Cs2Hg3I8 (Cm, No. 8) by HSE06+D3 (remark: it relaxed far from the starting structure) => unit-cell edge length a 7.269 Å, b-axis lattice constant 21.602 Å, lattice constant c 7.514 Å, angle between the a and c axes 110.07 deg
eitelite Na2Mg(CO3)2 by AM05 => unit-cell edge length a 4.970 Å, lattice constant c 16.509 Å [measured: a = 4.942, c = 16.406 Å (eitelite)]
Ta5Ge3 (I4/mcm) by RPBE => unit-cell edge length a 6.700 Å, lattice constant c 12.174 Å [measured: a = 6.6, c = 12.01 Å (α, tetragonal)]
PtCu3 (Pm-3m, No. 221) by DFT-PBE => unit-cell edge length a 3.727 Å [measured: a = 3.682 Å (ordered Cu3Au type)]
nine-layer rhombohedral barium ruthenate by optB88-vdW => unit-cell edge length a 5.759 Å, lattice constant c 21.756 Å [measured: a = 5.747, c = 21.602 Å (9R)]
ZnSc2S4 thiospinel by HSE06+D3 => unit-cell edge length a 10.377 Å [measured: a = 10.483 Å (spinel)]
Pb3Bi2S6 (Cmcm) by DFT-PBE => unit-cell edge length a 4.126 Å, b-axis lattice constant 13.637 Å, lattice constant c 20.897 Å [measured: a = 4.09, b = 13.58, c = 20.51 Å (diffraction, on the paper's own axes)]
Ta2AlC MAX phase (P6_3/mmc, No. 194) by BEEF-vdW => unit-cell edge length a 3.091 Å, lattice constant c 13.958 Å [measured: a = 3.07, c = 13.8 Å (MAX phase)]
Na2ZnGe2Se6 (I4/mcm, No. 140) by BLYP => unit-cell edge length a 8.229 Å, lattice constant c 19.605 Å [measured: a = 7.757, c = 18.734 Å (293 K, diffraction)]
Mn5Si3-type Zr5Si3 (P6_3/mcm, No. 193) by rev-vdW-DF2 => unit-cell edge length a 7.976 Å, lattice constant c 5.547 Å [measured: a = 7.87, c = 5.547 Å (impurity-stabilised (C, N, B or O))]
Li2ZnGe (F-43m, No. 216) by HSE06+D3 => unit-cell edge length a 5.951 Å [measured: a = 6.114 Å (diffraction)]
η-AuSn4 (Ccce) by B3LYP => unit-cell edge length a 6.814 Å, b-axis lattice constant 12.135 Å, lattice constant c 6.675 Å [measured: a = 6.516 Å (298 K, Bond X-ray diffractometry, on the paper's own axes)]
C15 HfZn2 by MS2 => unit-cell edge length a 7.212 Å [measured: a = 7.32 Å (experimental value quoted from Drašner and Blažina)]
Ba3Ta2Se9 (P21/c) by DFT-PBE => unit-cell edge length a 7.431 Å, b-axis lattice constant 12.673 Å, lattice constant c 17.845 Å, angle between the a and c axes 96.94 deg [measured: a = 7.358, b = 12.374, c = 17.593 Å (monoclinic Ba3TM2Se9 type, 273 K, single-crystal XRD, on the paper's own axes)]
lanthanum zirconate pyrochlore by optB88-vdW => unit-cell edge length a 10.833 Å [measured: a = 10.786 Å (pyrochlore, single crystal, X-ray diffraction)]
YAB (YAB) by BLYP => unit-cell edge length a 9.400 Å, lattice constant c 7.395 Å [measured: a = 9.295 Å]